First-principles data

According to PET-MAD-S 1.6 (machine-learned potential), ZrSi2O6 [C222] has a V/N of 17.0 Å^3/atom.
According to SevenNet-l3i5 (machine-learned potential), ZnSiO3 [R32] has a V/N of 9.2 Å^3/atom. Measurements on ZnSiO3 (C2/c) find a volume of 11.05 Å³/atom (diffraction).
According to DFT-r2SCAN, PtPbCSn [P3m1] has a V/N of 21.3 Å^3/atom.
At the DFT-r2SCAN level, YPd3Ge [P4mm] (+2% biaxial strain in the (001) plane) shows a V/N of 18.5 Å^3/atom.
At the RPBE+D3 level, zinc-blende GaP [F-43m] shows a V/N of 20.6 Å^3/atom. In experiments on GaP (F-43m), the volume is 20.24 Å³/atom (diffraction).
According to DFT (LDA), BiInAu4 [R3] (-1.5% uniaxial deformation along [0001]) has a V/N of 19.8 Å^3/atom.
According to MACE-MPA-0 (machine-learned potential), ordered CrZr0.5Ti0.5N2 [Pmm2] (+1.5% uniaxial deformation along [010]) has a V/N of 9.8 Å^3/atom.
At the DFT (LDA) level, Hg3SeTe2 [I-4m2] shows a V/N of 31.9 Å^3/atom.
According to MACE-MPA-0 (machine-learned potential), Hg5PbSeTe5 [P3m1] has a V/N of 37.9 Å^3/atom.
According to DFT-PBEsol, ordered W0.5Mo0.5Al5 [P312] has a V/N of 15.1 Å^3/atom.
At the DFT-r2SCAN level, TiNbS4 [Pmn2_1] shows a V/N of 19.5 Å^3/atom.
At the DFT-PBE level, ordered PtGe0.25Si0.75 [Pm] shows a V/N of 15.8 Å^3/atom.
At the DFT-PBEsol level, KGeAsI2 [P-6m2] (1.5 GPa) shows a V/N of 33.4 Å^3/atom.
At the PBE+D3(BJ) level, WAsI [P-6m2] (1 GPa) shows a V/N of 20.4 Å^3/atom.
At the DFT-r2SCAN level, GaCu2Sr [R-3m] (-1% uniaxial deformation along [0001]) shows a V/N of 20.6 Å^3/atom. When unstrained GaCu2Sr (R-3m) is measured, the volume is 20.96 Å³/atom (diffraction).
At the BLYP level, RhO2 [I4_1/amd] shows a V/N of 12.7 Å^3/atom.
At the DFT-PBEsol level, WNb [R-3m] shows a V/N of 16.9 Å^3/atom.
According to MACE-MPA-0 (machine-learned potential), WCuO3 [Pm-3m] has a V/N of 12.5 Å^3/atom.
At the PET-OMat-S (machine-learned potential) level, AlZr3N [Pm-3m] shows a V/N of 17.7 Å^3/atom.
According to PBE+D3(BJ), WSTe [R3m] has a V/N of 20.3 Å^3/atom.
According to PBE+D3, MgZnCl4 [Cmmm] has a V/N of 21.8 Å^3/atom.
At the DFT-PBE level, ordered Cd0.5Hg0.5Se0.5Te0.5 [P3m1] shows a V/N of 33.8 Å^3/atom.
At the GFN1-xTB (tight binding) level, ordered Nb0.5Ta0.5MoS4 [Imm2] shows a V/N of 17.2 Å^3/atom.
At the PET-OMat-S (machine-learned potential) level, ordered Mg0.5Cd0.5CuO2 [Pm] (Pm-type order, 46% pairs of dissimilar atoms) (remark: doubtful: it relaxed to a cell whose proportions differ from the given one's by over 8%) shows a V/N of 13.0 Å^3/atom.